Calculated properties

Q: What does PBE give for KLiZnS2 [I-4m2]?
A: The computed E_g (direct) is 2.658 eV.

Q: What does PBEsol give for rhombohedral PbZnSeTe [No. 160]?
A: The cell volume per atom is 33 Å³ per atom.

Q: What does PBE+D3(BJ) give for ZrWSe2S2 [P3m1]?
A: The formation energy per atom is -1.0 eV atom⁻¹.

Task: estimate the r2SCAN result for MgGeN2 [R3m] (-1.6% biaxial strain in the (0001) plane).
Answer: cell volume per atom 12 Å³ per atom

Task: estimate the optB86b-vdW result for tetragonal Mn3Al [No. 139] (biaxially strained by -1% in the (001) plane).
Answer: density of states N(E) averaged over approximately E_F ± 0.2 eV 1.004 states/eV per atom, average electron speed at the Fermi level 2.532 10⁵ m/s, spin polarization near E_F -45.88 %, maximum atom-resolved spin moment 2.401 μ_B, energy relative to the unstrained structure 0.928 meV atom⁻¹ and ⟨σ_∥⟩ (tension positive) -1.245 GPa

Q: What does r²SCAN+D3(BJ) give for a sheet of InAsS4 (+4% biaxial strain in its plane)?
A: The CBM depth below vacuum is 6.6 eV.

Q: What does PBE+U give for orthorhombic Gd3Rh3Al8 [No. 71]?
A: The net magnetic moment μ is 1.6 μB per atom.

Q: What does vdW-DF-cx give for monoclinic Si8C7Ge [No. 6]?
A: The density of states N(E) averaged over approximately E_F ± 0.4 eV is 0.071 states/eV per atom.

Q: What does PBE give for orthorhombic Li2CoCl4 [No. 65]?
A: The computed bandgap energy is 0.4 eV.

Experimentally, CaH2 (Pnma) has a volume of 12.23 Å³/atom (293 K, diffraction).
Q: What does PBE give for cotunnite-type CaH2 [Pnma]?
A: The cell volume per atom is 12 Å³ per atom.

Q: What does PBE give for PrTl3 [Pm-3m] (remark: not the ground state)?
A: The θ_D from the mean sound velocity is 155.2 K.

Task: estimate the PBE result for a free-standing 2D crystal of SnBiInTe4 (isotropic in-plane strain of +0.75%).
Answer: reciprocal of the direction-averaged inverse hole effective mass 0.247 m_e, energy relative to the unstrained structure 0.540 meV atom⁻¹ and average in-plane stress (tensile positive) 0.658 N/m

Q: What does SCAN give for BaSrZr2O6 [Pmm2] (remark: doubtful: it includes the strain energy of another functional's geometry)?
A: The formation energy per atom is -3.7 eV atom⁻¹.

Q: What does PET-OMAD-S (machine-learned potential) give for trigonal PdPtSbPb [No. 156]?
A: The elastic stiffness coefficient c44 is 38.77 GPa, the Hill-averaged Poisson ratio is 0.375, the aggregate compressional wave velocity V_P is 3.470 km/s, the polycrystalline transverse sound velocity is 1.554 km/s and the θ_D from the mean sound velocity is 189.2 K.

Task: estimate the PBE result for monoclinic Zn2InAl3O8 [No. 8] (under biaxial strain of -4.5% in the (010) plane, other dimensions fixed).
Answer: energy relative to the unstrained structure 61.39 meV atom⁻¹ and ⟨σ_∥⟩ (tension positive) -22.24 GPa

Q: What does PBE give for hexagonal Mn6SnBi [No. 187] (biaxially strained by -3% in the (11-20) plane)?
A: The cell volume per atom is 14 Å³ per atom.

Experiment gives CdCr2S4 (Fd-3m) a volume of 19.05 Å³/atom (diffraction).
Q: What does PBEsol give for CdCr2S4 thiospinel (ferromagnetic (001) sheets with alternating magnetization)?
A: The cell volume per atom is 19 Å³ per atom.

Task: estimate the PBE+D3(BJ) result for a free-standing 2D crystal of As2S3 (in-plane uniaxial ε = -1%, ⊥ shortest lattice translation).
Answer: valence band maximum below the vacuum level 5.6 eV

Q: What does PBEsol give for tetragonal ordered Ba0.5Sr0.5F2 [No. 129] (biaxially strained by -0.5% in the (001) plane)?
A: The static ε_r is 8.

Q: What does PBEsol give for tetragonal Pb2ZrTiO6 [No. 99] (-0.8% uniaxial strain parallel to [100])?
A: The cell volume per atom is 14 Å³ per atom.

Task: estimate the r2SCAN result for monoclinic ZrTiGe2Si2 [No. 5] (biaxially strained by +3% in the (001) plane).
Answer: longest Si–neighbour distance in the first coordination sphere 3.421 angstrom and lattice strain perpendicular to the (001) planes -1.126 %

Q: What does PBEsol give for trigonal CaHgZn2S4 [No. 156] (remark: doubtful: it includes the strain energy of another functional's geometry)?
A: The formation energy per atom is -0.8 eV atom⁻¹.

Task: estimate the optB88-vdW result for monoclinic Ru2Rh [No. 15].
Answer: formation energy per atom 0.0 eV atom⁻¹

Q: What does PBE+U give for trigonal Ag6TiCr2F18 [No. 164]?
A: The formation energy per atom is -2.3 eV atom⁻¹.